DFT results

r2SCAN run on GaIn3PSb3 in R3m, at 0.5 GPa finished: V/N = 31 Å3/atom
HSEsol run on PdRu7 in Im-3m finished: calculated band-gap energy = 0.0 eV
PBEsol run on InTl2Sc3S6 in C2/m finished: formation enthalpy = -1.4 eV/atom
LDA run on Zn3CdSe3Te in Cm (remark: doubtful: the gap is so narrow that the bands may be inverted) finished: direction-averaged hole mass mh (harmonic mean) = 0.165 m_0
PBEsol run on SrBa3AsSe2I in Pm (remark: doubtful: the gap is so narrow that the bands may be inverted) finished: electron effective mass m* = 0.32 m_0
r2SCAN run on magnesium orthotitanate in P-3m1, under +3% shear between [1-100] and [0001] finished: static relative permittivity = 10 [measured: unstrained Mg2TiO4 (alloy, Fd-3m): static permittivity = 14 (microwave dielectric measurement)]
PBEsol run on AlSc2N3 in C2/c (remark: without LO-TO splitting) finished: highest Γ-point phonon frequency = 681 cm⁻¹
r2SCAN run on CuAu2Sc3 in P4/mmm finished: out-of-plane (c-axis) ρλ product = 14.40 10⁻¹⁶ Ω m²
PBEsol run on Al2Ga3InSb6 in P3m1 finished: lowest optical-branch frequency at the BZ center (negative for an imaginary mode) = 25.90 cm⁻¹, average κL at room temperature = 11.12 W m-1 K-1, in-plane (⊥ c) lattice thermal conductivity at room temperature = 12.97 W m-1 K-1, direction-averaged lattice contribution to the thermal conductivity at room temperature with every element isotopically pure = 11.25 W m-1 K-1
HSE06 run on Sn2Pb3MgTe6 in C2/m finished: shortest bond length from Mg to its first coordination sphere = 3.004 Å, maximum first-shell bond length around magnesium = 3.073 Å
r²SCAN+D3(BJ) run on Al2IClBr4 in P1 finished: V/N = 28 Å3/atom
DD-RSH-CAM+SOC run on GaClBrI in P21/m finished: calculated band-gap energy = 5.7 eV